First-principles data

Formula & Space group & Case & Method & Remark & Calculated bandgap energy [eV] & experimental value \\
\hline
HgSe & Cmc2_1, no. 36 & - & M08-SO & - & 0.9 & HgSe (F-43m): band gap = 0.0 eV (zero-gap material) \\
C54 TiSi2 & Fddd, no. 70 & - & mBEEF & - & 0.0 & band gap = 0 eV (a metal, no gap) \\
W2Se3Te & P3m1, no. 156 & +1.5% biaxial strain in the (0001) plane & evGW0@r2SCAN & - & 1.0 & - \\
Rb2NaInI4 & P2/m, no. 10 & - & GW (G₀W₀@r2SCAN) & - & 4.6 & - \\
AgLaSn & P63/mmc & - & HSE06 hybrid DFT & - & 0.0 & - \\
La6SbAs3Se2 & C2, no. 5 & on the lattice of Y6SbAs3Se2 & HSE06 hybrid DFT & - & 0.0 & - \\
Ba2Y2O5 & C2/m, no. 12 & -3% uniaxial strain along [100] & HSE06 hybrid DFT & - & 4.3 & - \\
Ni8AgAu & P2/m, no. 10 & - & HSE06 hybrid DFT & doubtful: the cell isn't fully relaxed & 0.0 & - \\